We ran DFT-r2SCAN on BaCa2Pt (space group Cmcm, No. 63) and found that its elastic constant (C11) is 48.4 GPa, its elastic constant (C12) is 18.3 GPa, its elastic constant (C13) is 20.4 GPa, its elastic constant (C22) is 23.8 GPa, its elastic constant (C23) is 12.4 GPa and its elastic constant (C33) is 38.4 GPa.

When Rb4PaPu3S8 (space group R-3m) is calculated with r²SCAN+rVV10, the volume is 28.5 Å³/atom.

We ran DFT-r2SCAN on MgZnGa4 (space group P-1, No. 2) and found that its resistivity times mean free path along worst axis is 23.9 ×10⁻¹⁶ Ω m².

We ran r²SCAN+rVV10 on C14H11BrClNO (space group P-1) and found that its distance to the next valence band is 0.02 eV.

When La4Co4Ga (space group C2/m, No. 12) is calculated with DFT-r2SCAN, the elastic constant (C44) is 9.6 GPa, the elastic constant (C55) is 17.1 GPa, the elastic constant (C66) is 16.6 GPa, the elastic constant (C15) is -6.9 GPa, the elastic constant (C25) is -1.5 GPa and the elastic constant (C35) is -9.1 GPa.

When Mg6Ir7Al16 (space group Fm-3m, No. 225) is calculated with DFT-r2SCAN, the states at the Fermi level per eV per atom of its element (Ir 5d) is 0.43 and the states at the Fermi level per eV per atom of its element (Al 3p) is 0.38.

We ran DFT-r2SCAN on YIrBi (space group P-62m, No. 189) and found that its states at the Fermi level is 0.53 per eV per atom.

We ran DFT-r2SCAN on Y8As3PSe4 (space group R-3m) and found that its unscreened plasma energy of free electrons is 4.45 eV, its least unscreened plasma energy over polarisations is 4.01 eV, its lowest plasmon is 1.73 eV, its width of clear window above plasmon is 0.40 eV, its sunlight absorbed by an opaque piece is 54 % and its daylight through a 10 nm film is 77 %.

We ran r²SCAN+rVV10 on AuSn2Sb (space group R3m, No. 160) and found that its field gradient Vzz (Sb) is 12.9 ×10²¹ V/m², its field gradient's asymmetry (Sb) is 0.00, its quadrupole coupling size (Sb) is 170 MHz and its highest NQR line (Sb) is 50.9 MHz.

We ran DFT-r2SCAN on Pt4Ag7 (space group Cm) and found that its states at the Fermi level per eV per atom of its element (Pt 5d) is 0.64 and its states at the Fermi level per eV per atom of its element (Ag 4d) is 0.055.

When Hg2SBrCl (space group C2/m, No. 12) is calculated with DFT-r2SCAN, the r2SCAN gap without the coupling is 1.89 eV.

When K2CePd3S6 (space group Fmmm, No. 69) is calculated with r²SCAN+rVV10, the electron mass (along a) is 7.1 m_e and the electron mass (along c) is 7.1 m_e.

When SrCa6La (space group C2/m) is calculated with DFT-r2SCAN, the quadrupole coupling size (La) is 14.0 MHz and the highest NQR line (La) is 2.83 MHz.

We ran DFT-r2SCAN on TiIrGa2 (space group Cmcm, No. 63) and found that its interband ε2 (3 eV) is 19 and its interband ε2 (5 eV) is 8.8.

When AcNiSbH (space group P3m1, No. 156) is calculated with DFT-r2SCAN, the volume is 19.8 Å³/atom.

When M-type lutetium tantalate (space group C2/c, No. 15) is calculated with r²SCAN shifted to the HSE06 gap, the refractive index at long wavelengths is 2.07, the electronic permittivity is 4.28, the refractive index at 589 nm is 2.10, the birefringence at long wavelengths is 0.096, the birefringence at 589 nm is 0.104 and the Abbe number is 44. In the lab, LuTaO4 (M'-type fergusonite, P2/a, P2/c) shows an electronic permittivity of 4.18 (ceramic, 300 K, infrared reflectivity fit).

When MnPt4Zn5 (space group Pmma, No. 51) is calculated with DFT-r2SCAN, the net magnetic moment is 0.00 μB/atom.

We ran r²SCAN+rVV10 on SiPI (space group Pca21, No. 29) and found that its nearest neighbours (Si–P) is 2.24 Å and its nearest neighbours (Si–I) is 2.47 Å.

We ran DFT-r2SCAN on Rh3Pt2Ga3 (space group Immm, No. 71) and found that its states at the Fermi level is 0.62 per eV per atom.

When Cs2BeVS4 (space group Fddd, No. 70) is calculated with DFT-HSE06, the theoretical least direct gap is 1.83 eV.

We ran r²SCAN shifted to the HSE06 gap on CdGa4As4S (space group R3m, No. 160) and found that its theoretical onset above band gap is 0.11 eV, its onset of direct absorption at 10 per μm is 2.59 eV, its direct absorption at 589 nm is 5.2 per μm and its efficiency of an ideal solar cell 0.5 μm thick by direct absorption is 29.2 %.

We ran DFT-r2SCAN on MgNb2Ir3Sb3 (space group Cc, No. 9) and found that its electrons per atom (filled shells, Nb 4d) is 4.1, its band centre from the valence band top (filled shells, Nb 4d) is -2.58 eV, its electrons per atom (filled shells, Ir 5d) is 8.2, its band centre from the valence band top (filled shells, Ir 5d) is -3.14 eV, its electrons per atom (filled shells, Sb 5s) is 1.6 and its band centre from the valence band top (filled shells, Sb 5s) is -10.21 eV.

We ran DFT-r2SCAN on Ti3Mn8In (space group Cm) and found that its shear modulus is 74.9 GPa, its Young's modulus is 167 GPa, its Poisson ratio is 0.12, its density is 6.51 g/cm³, its hydrostatic bulk modulus is 72.2 GPa and its universal anisotropy index is 0.09.

When La3IrIn5 (space group P-62m, No. 189) is calculated with DFT-r2SCAN, the interband ε2 (3 eV) is 14 and the interband ε2 (5 eV) is 7.9.

We ran DFT-r2SCAN on Ti(TeO3)2 (space group P21/c, No. 14) and found that its volume is 15.3 Å³/atom.

When Ca3In2Sn (space group Cmmm, No. 65) is calculated with DFT-r2SCAN, the wavelength (dip in reflectance) is 480 nm and the reflectance (dip in reflectance) is 50 %.

We ran DFT-r2SCAN on Mg4IrPd2 (space group R-3m, No. 166) and found that its interband ε2 (3 eV) is 7.6 and its interband ε2 (5 eV) is 3.3.

When CaIn2O4 (space group Cmcm) is calculated with DFT-r2SCAN, the hole mass (along c) is 0.96 m_e, the hole mass (along a) is 7.0 m_e and the hole mass (along b) is 12 m_e.

When HgZrS2 (space group P2/m, No. 10) is calculated with r²SCAN+rVV10, the volume is 25.0 Å³/atom.

When CaIr5P2 (space group Immm, No. 71) is calculated with DFT-r2SCAN, the formation energy is -0.59 eV/atom.

We ran r²SCAN+U+rVV10 on KSrMnCl6 (space group C2/c) and found that its field gradient Vzz (K) is -1.39 ×10²¹ V/m², its field gradient's asymmetry (K) is 0.14, its quadrupole coupling size (K) is 2.02 MHz, its highest NQR line (K) is 1.02 MHz, its field gradient Vzz (Sr) is 5.19 ×10²¹ V/m² and its field gradient's asymmetry (Sr) is 0.05.

When SrPd4Ag2 (space group I4/mmm, No. 139) is calculated with DFT-r2SCAN, the plasma frequency is 3.89 eV, the rms Fermi velocity is 5.91 ×10⁵ m/s, the resistivity times mean free path is 20.1 ×10⁻¹⁶ Ω m², the lowest plasma frequency is 3.66 eV, the highest plasma frequency is 4.32 eV and the resistivity times mean free path along best axis is 16.1 ×10⁻¹⁶ Ω m².